{"formula": "strontium tin oxide", "sg": "No. 74", "case": "pressurized to 7.5 GPa", "observed": "SrSnO3 (Pnma) at ambient pressure: volume 13.13 Å³/atom (diffraction)", "xc": "r2SCAN meta-GGA", "volume per atom [Å³ per atom]": 12.8}
{"formula": "ZnHg4Se2Te3", "sg": "No. 119", "case": "(001)-plane biaxial strain: -0.5%", "xc": "r2SCAN meta-GGA", "ΔE vs. the undeformed cell [meV per atom]": 0.245, "⟨σ∥⟩ (tension positive) [GPa]": -0.223}
{"formula": "UGa", "sg": "No. 65", "case": "Cmmm starting structure", "xc": "HSE06 hybrid DFT", "average DOS within approximately ±0.4 eV of the Fermi level [states/eV per atom]": 0.711, "DOS spin polarization near EF [%]": -7.10}
{"formula": "ZrS", "sg": "P4/nmm", "case": "+3% biaxial strain in the (110) plane", "observed": "unstrained ZrS (NaCl type, Fm-3m): band gap 0 eV (a metal, no gap)", "xc": "DFT-LDA", "computed band-gap energy [eV]": 0.00}
{"formula": "TaMo15", "sg": "No. 221", "case": "(001)-plane biaxial strain: +0.5%", "xc": "HSE12", "average DOS within approximately ±0.4 eV of the Fermi level [states/eV per atom]": 0.400, "ΔE vs. the undeformed cell [meV per atom]": 1.325, "⟨σ∥⟩ (tension positive) [GPa]": 2.879}
{"formula": "RbVOI4", "sg": "No. 12", "xc": "r²SCAN+D3(BJ)", "average DOS within approximately ±0.2 eV of the Fermi level [states/eV per atom]": 0.305, "DOS spin polarization near EF [%]": -33.90, "maximum atom-resolved spin moment [μ_B]": 1.322}
{"formula": "K2H4CoS2O10", "sg": "P-1", "xc": "r2SCAN meta-GGA", "remark": "doubtful", "electron effective mass [m_0]": 7.05}
{"formula": "YFe2GeP", "sg": "No. 107", "case": "ε_[110] = +2.4%, uniaxial", "xc": "DFT (PBEsol)", "average DOS within approximately ±0.2 eV of the Fermi level [states/eV per atom]": 0.551, "ΔE vs. the undeformed cell [meV per atom]": 6.526, "longitudinal stress in uniaxial tension (+) or compression (−) [GPa]": 6.122}
{"formula": "Cd2SnSSe2", "sg": "P-3m1", "xc": "DFT (PBEsol)", "E_f [eV/atom]": -0.47}
{"formula": "Li3LaAs2", "sg": "No. 164", "xc": "evGW0@r²SCAN", "computed smallest direct gap [eV]": 1.504}
{"formula": "copper(II) hexafluorozirconate", "sg": "No. 87", "xc": "OFR2", "remark": "doubtful: it includes the strain energy of another functional's geometry", "E_f [eV/atom]": -2.86}
{"formula": "Sn3SSeTe", "sg": "No. 5", "case": "71% unlike-species pairs, C2 ordering", "xc": "DFT (PBEsol)", "remark": "doubtful: it relaxed to a cell whose proportions differ from the given one's by over 8%", "E_f [eV/atom]": -0.38}
{"formula": "CdGa2GeAs4", "sg": "No. 121", "xc": "r2SCAN meta-GGA", "electron effective mass [m_0]": 0.03}
{"formula": "Na2N2F", "sg": "C2/m", "xc": "DFT (PBEsol)", "volume per atom [Å³ per atom]": 12.7}
{"formula": "carbon dioxide", "sg": "No. 225", "xc": "HISS", "computed band-gap energy [eV]": 0.00}
{"formula": "HgZn3S3Se", "sg": "No. 156", "xc": "PET-OMAD-S (machine-learned potential)", "isotropic shear modulus μ (Hill approximation) [GPa]": 22.24, "Young's modulus (Voigt–Reuss–Hill average) [GPa]": 59.95, "elastic modulus C11 [GPa]": 95.83, "elastic modulus C12 [GPa]": 48.29, "elastic modulus C13 [GPa]": 43.91, "elastic modulus C33 [GPa]": 130.9}
{"formula": "KLaP", "sg": "No. 44", "case": "pressurized to 6 GPa", "xc": "r2SCAN meta-GGA", "lattice constant a [Å]": 4.276, "lattice parameter b [Å]": 4.596, "c-axis length [Å]": 15.97, "calculated density [g/cm³]": 4.422, "mean NN distance [Å]": 2.961, "average distance from the P site to its 9 nearest neighbors [Å]": 3.132}
{"formula": "MoAu3", "sg": "No. 166", "xc": "HSE06 hybrid DFT", "B0 [GPa]": 179}
{"formula": "Zr2Nb2Ta4SiGe3", "sg": "I4mm", "xc": "DFT (PBEsol)", "average DOS within approximately ±0.4 eV of the Fermi level [states/eV per atom]": 0.462}
{"formula": "zinc silicon nitride", "sg": "No. 166", "case": "same cell size and shape as ZnCN2", "xc": "DFT (PBEsol)", "computed band-gap energy [eV]": 0.00}
{"formula": "Sr2HgGe", "sg": "No. 225", "xc": "TASK", "energy at which optical absorption first reaches 10 per micrometre [eV]": 0.765, "optical reflectance for 589 nm light [%]": 64.22, "n(589 nm)": 2.339, "n(193 nm)": 1.380}
{"formula": "ZrCoNiZn", "sg": "No. 22", "case": "(110)-plane biaxial strain: -1.5%", "xc": "DFT (PBEsol)", "remark": "doubtful: it relaxed to a cell whose proportions differ from the given one's by over 8%", "average DOS within approximately ±0.2 eV of the Fermi level [states/eV per atom]": 0.754, "average Fermi velocity [10⁵ m/s]": 3.353, "ΔE vs. the undeformed cell [meV per atom]": 0.464, "⟨σ∥⟩ (tension positive) [GPa]": -0.440}
{"formula": "Ta8Sb", "sg": "No. 139", "xc": "DFT-LDA", "volume per atom [Å³ per atom]": 17.6}
{"formula": "YNi2B2", "sg": "No. 70", "case": "ε_[001] = +2%, uniaxial", "xc": "HSE06 hybrid DFT", "computed band-gap energy [eV]": 0.00}